Computed values

1. Na2In2TeSe3 [C2]: DFT (LDA) (remark: doubtful: it includes the strain energy of another functional's geometry) E_form -0.7 eV atom⁻¹
2. Ti4Se5Te3 [P3m1]: r²SCAN+rVV10 lowest q = 0 optical phonon frequency ν_opt (minus sign if imaginary) 11.80 cm^-1
3. Ga7AlN5As3 [P3m1], -3% biaxial strain in the (0001) plane: SevenNet-0 (machine-learned potential) (remark: without LO-TO splitting) ω_max(Γ) 463 cm^-1
4. K2CuIrH6 [P-3m1], +1% biaxial strain in the (0001) plane: PBEsol+SOC lowest q = 0 optical phonon frequency ν_opt (minus sign if imaginary) -44.41 cm^-1
5. 3C-SiC [F-43m], +1.5% biaxial strain in the (111) plane: LAK volume per atom 11 Å³/atom; vs measured: unstrained SiC (F-43m): volume 10.35 Å³/atom (diffraction)
6. YPb [Cmcm]: mBEEF volume per atom 29 Å³/atom
7. Lu2AuCuGe2 [P3m1]: DFT-r2SCAN (remark: doubtful) electrical resistivity at 300 K 50 uOhm cm
8. 2H-WS2 [P63/mmc], +2.25% shear strain between [11-20] and [0001]: r²SCAN+D3(BJ) lowest q = 0 optical phonon frequency ν_opt (minus sign if imaginary) 24.42 cm^-1
9. ZnAl2Se4 [I-42m]: PET-OMat-S+D3(BJ) (machine-learned potential) E_form -0.8 eV atom⁻¹
10. Ir2PdIn2Ga [I4mm]: DFT-PBEsol E_form -0.3 eV atom⁻¹
11. NiAs-type SnCu [P63/mmc], +2.4% biaxial strain in the (10-10) plane, other dimensions held: TM average DOS within approximately ±0.2 eV of the Fermi level 0.340 states/eV per atom, average vF 11.25 10⁵ m/s, energy relative to the unstrained structure 8.589 meV atom⁻¹, avg. in-plane stress (+ = tension) 4.633 GPa
12. LaNi4Ga [Cmmm]: DFT-PBEsol bulk modulus K 144 GPa
13. Sr3Sc2O7 [I4/mmm]: DFT-r2SCAN (remark: without LO-TO splitting) ω_max(Γ) 585 cm^-1
14. YZrBi [P4/nmm]: DFT-r2SCAN lowest q = 0 optical phonon frequency ν_opt (minus sign if imaginary) 66.93 cm^-1
15. TlBiS2 [R-3m]: AM05 E_form -0.5 eV atom⁻¹
16. tetragonal MoB, +0.75% shear strain between [110] and [001]: DFT-r2SCAN average DOS within approximately ±0.2 eV of the Fermi level 0.320 states/eV per atom, energy relative to the unstrained structure 0.409 meV atom⁻¹, shear stress τ 1.697 GPa
17. Be2Mg2STe3 [Pmm2]: BLYP+D4 me* 0.38 m_e
18. Sc2AlTl [Fm-3m]: MS0 volume per atom 21 Å³/atom
19. ScNb2B6 [P6/mmm]: HSEsol average DOS within approximately ±0.2 eV of the Fermi level 0.175 states/eV per atom, Hill shear modulus 255.4 GPa, Hill-averaged Young's modulus 589.9 GPa, c11 648.2 GPa, c12 86.58 GPa, c13 154.7 GPa
20. LiNbO3-type LiTaO3, -0.8% biaxial strain in the (10-10) plane: DFT-r2SCAN lowest q = 0 optical phonon frequency ν_opt (minus sign if imaginary) 145.4 cm^-1, average high-frequency dielectric constant 4.646, directionally averaged long-wavelength refractive index 2.155; vs measured: unstrained LiTaO3 (R3c): electronic permittivity 4.5 (single crystal, in the basal plane, 300 K, infrared reflectivity fit); unstrained LiTaO3 (trigonal, R3c): refractive index 2.176 (at 633 nm)
21. cotunnite HfO2 [Pnma], +2.4% biaxial strain in the (001) plane: MS-B86bl volume per atom 10 Å³/atom; vs measured: unstrained HfO2 (P21/c): volume 11.53 Å³/atom (diffraction)
22. Mg2ScAl [P4/mmm]: DFT-r2SCAN density 2.438 g/cm3, mean nearest-neighbour distance 2.999 angstrom, a-axis length 4.241 angstrom, cell length c 4.565 angstrom, average Al-site bond length (12 nearest neighbors) 3.077 angstrom
23. InAl5As4Bi2 [P3m1]: LAK (remark: doubtful: it includes the strain energy of another functional's geometry) E_form -0.3 eV atom⁻¹
24. Ta2WIr [Fm-3m]: DFT-HSE06 (remark: without LO-TO splitting) ω_max(Γ) 195 cm^-1
25. Cs2Cd2F4BrCl [I4mm]: DFT-r2SCAN density 4.367 g/cm3, mean nearest-neighbour distance 2.441 angstrom, a-axis length 5.997 angstrom, cell length c 14.42 angstrom, average Cs-site bond length (4 nearest neighbors) 2.970 angstrom
26. CaPb2Br2Cl4 [Cm]: DFT-r2SCAN (remark: doubtful: it includes the strain energy of another functional's geometry) ΔH_mix relative to CaPb2Br6 (C2/m) and CaPb2Cl6 (C2/m) -0.131 meV atom⁻¹
27. CaYB2O6 [R-3]: DFT-r2SCAN (remark: doubtful: the average over energy may be far from the value at the Fermi level itself, and can even change the other way) average DOS within approximately ±0.2 eV of the Fermi level 0.705 states/eV per atom
28. CdBr3 [C2]: DFT-PBEsol (remark: without LO-TO splitting) ω_max(Γ) 201 cm^-1
29. Sc5Ni3 [P4/mmm]: DFT-HSE06 calculated energy gap 0.0 eV
30. LaIr3Ni2 [P6/mmm]: PET-OMat-S (machine-learned potential) lowest q = 0 optical phonon frequency ν_opt (minus sign if imaginary) 53.50 cm^-1
31. BaSi2 [P6/mmm], -1% biaxial strain in the (11-20) plane: DFT-HSE06 lowest q = 0 optical phonon frequency ν_opt (minus sign if imaginary) -102.9 cm^-1
32. LiZnP [F-43m]: DFT-PBEsol (remark: without LO-TO splitting) ω_max(Γ) 379 cm^-1; vs measured: highest zone-centre phonon 363 cm⁻¹ (Raman scattering)